DFT (PBEsol) predicts that lead(II) oxide (Pm-3m, No. 221) has a volume of 15.7 A^3/atom. When PbO (P4/nmm) is measured, the volume is 19.68 Å³/atom (77 K, diffraction).

PET-OMat-S (machine-learned potential) gives D024 TiPt3 (P63/mmc) a volume of 15.4 A^3/atom. Experimentally, TiPt3 (P-3m1) has a volume of 14.61 Å³/atom (diffraction).

DFT (PBEsol) predicts that AgAsSb₂Si₂ (Cc, No. 9) has a volume of 25.9 A^3/atom.

EAM (force field) gives Co3Pt8 (C2/m) a volume of 13.9 A^3/atom.

MS2 predicts that GaO₂SbSe (P4mm, No. 99) ((001)-plane biaxial strain: +0.75%) (remark: doubtful: the pseudopotential, basis or grid may have caused an error) has a volume of 16.4 A^3/atom.

PET-OMat-S (machine-learned potential) gives Ag₂Al₄CuIr (P3m1, No. 156) ((0001)-plane biaxial strain: +0.5%) a volume of 16.1 A^3/atom.

MACE-MPA-0 (machine-learned potential) gives Ti4CO2N (P4/mmm) a volume of 9.8 A^3/atom.

MACE-MPA-0 (machine-learned potential) gives NaTbTe₂ (R-3m, No. 166) a volume of 32.6 A^3/atom.

SCAN+rVV10 predicts that Al₆C₃N₂ (R-3m, No. 166) (at 3 GPa) has a volume of 10.9 A^3/atom. Experiment gives Al6C3N2 (R-3m) at ambient pressure a volume of 11.08 Å³/atom (diffraction).

PET-MAD-S 1.6 (machine-learned potential) gives ordered Sr₀.₂₅Ca₀.₇₅Po (Pm-3m, No. 221) a volume of 35.9 A^3/atom.

PET-OMAD-S (machine-learned potential) predicts that In4BiS3 (I4/mmm) (at 3 GPa) has a volume of 22.8 A^3/atom.

r2SCAN meta-GGA gives CNb₃Pb (Cmcm, No. 63) a volume of 17.1 A^3/atom.

r2SCAN meta-GGA predicts that Au₈In (I4/mmm, No. 139) (-0.75% [110] uniaxial strain) has a volume of 17.9 A^3/atom.

PET-OMat-S+D3(BJ) (machine-learned potential) gives C₂H₆Cd (P2₁/c, No. 14) (at 0.5 GPa) a volume of 9.7 A^3/atom. Experiment gives C2H6Cd (P21/c) at ambient pressure a volume of 11.16 Å³/atom (150 K, diffraction).

r2SCAN+D3(BJ) predicts that Sb₂Se₂Te (R-3m, No. 166) (at 2 GPa) has a volume of 27.4 A^3/atom. As measured, Sb2Se2Te (R3m) at ambient pressure has a volume of 28.79 Å³/atom (diffraction).

DFT (PBEsol) predicts that CoNiPt₂Sc₄ (R-3m, No. 166) (at 8 GPa) has a volume of 15.3 A^3/atom.

MACE-MPA-0 (machine-learned potential) gives CGe₂Si₁₁ (Imm2, No. 44) ((100)-plane biaxial strain: +1.6%) a volume of 19.6 A^3/atom.

r2SCAN+D4 gives C₈H₁₀N₁₄O₄ (P-1, No. 2) ((001)-plane biaxial strain: -1%) a volume of 9.6 A^3/atom. In experiments on unstrained C8H10N14O4 (P-1), the volume is 9.96 Å³/atom (150 K, diffraction).

DFT (PBEsol) predicts that TiWPt2Al4 (Pmm2) (-1% biaxial strain in the (001) plane) has a volume of 14.9 A^3/atom.

SCAN+rVV10 gives PdSb₃Sc₂ (P-4m2, No. 115) ((001)-plane biaxial strain: -1.5%) a volume of 22.0 A^3/atom.

PET-MAD-S 1.6 (machine-learned potential) gives GeHfNbTi (P4mm, No. 99) a volume of 17.8 A^3/atom.

HSE06 hybrid DFT predicts that Cd5S3Te2 (Imm2) (+1.5% biaxial strain in the (010) plane) has a volume of 29.6 A^3/atom.

DFT (PBEsol) gives Cd₂N₄NbW (P-6m2, No. 187) (at 2.5 GPa) a volume of 11.4 A^3/atom.

DFT (PBEsol) gives PtTa₇ (I4/mmm, No. 139) a volume of 17.2 A^3/atom.